Computed values

1. silver zinc tin sulfide (I-42m): HSE06@PBE calculated lowest direct bandgap 1.196 eV
2. Mn2SiSe4 (Cmmm): HSE06 (remark: doubtful) calculated lowest direct bandgap 1.176 eV
3. Hf1 Pt1 S2 Se2 (P3m1): GW (G0W0@r2SCAN) calculated lowest direct bandgap 1.864 eV
4. Sn3SSe5 (R3), +2.4% shear strain between [1-100] and [11-20]: evGW0@r2SCAN calculated lowest direct bandgap 1.616 eV; vs experiment: unstrained Sn3SSe5 (alloy, P-3m1): optical gap 1.41 eV (300 K, piezoreflectance)
5. rubidium hydrosulfide (Cmcm), at 4.5 GPa: r²SCAN calculated lowest direct bandgap 3.693 eV
6. WTeCl4 (P-1): DD-r2SCANH calculated lowest direct bandgap 1.821 eV
7. CuPt-ordered GaAlAs2, -1.5% biaxial strain in the (0001) plane: HSE06 calculated lowest direct bandgap 1.913 eV
8. Ag2 Ga1 Lu1 S4 (I-4): DD-RSH-CAM calculated lowest direct bandgap 3.485 eV
9. Ge1 Si4 Sn3 (Pmm2), at 1 GPa: HSE06 calculated lowest direct bandgap 0.505 eV
10. CaMg2Se3 (Immm), on the lattice of CaMg2S3: evGW0@r2SCAN calculated lowest direct bandgap 4.469 eV
11. CdI2-type hafnium disulfide, +4.5% shear strain between [1-100] and [11-20]: r2SCAN+D3(BJ) calculated lowest direct bandgap 2.027 eV
12. In2Ga6Se7S (P3m1): HSE06+D3(BJ) calculated lowest direct bandgap 1.561 eV, directionally averaged hole effective mass (harmonic mean) 0.297 m₀, arithmetic mean of the Voigt and Reuss shear moduli 21.67 GPa, E_Hill 54.20 GPa, second-order elastic constant C11 98.24 GPa, second-order elastic constant C12 28.00 GPa
13. Pt1 Si1 Ti1 (F-43m), at 8 GPa: r²SCAN calculated lowest direct bandgap 2.123 eV
14. K2 Rb1 Sc3 Te6 (Cm): HSE06 calculated lowest direct bandgap 2.211 eV
15. Al5 Ga2 P7 (R3m), on the lattice of Ga2Al5As7: DD-RSH-CAM+SOC calculated lowest direct bandgap 2.466 eV
16. Cd2 Pb2 S1 Se3 (Pm), +1.2% shear strain between [001] and [010]: DD-RSH-CAM calculated lowest direct bandgap 1.064 eV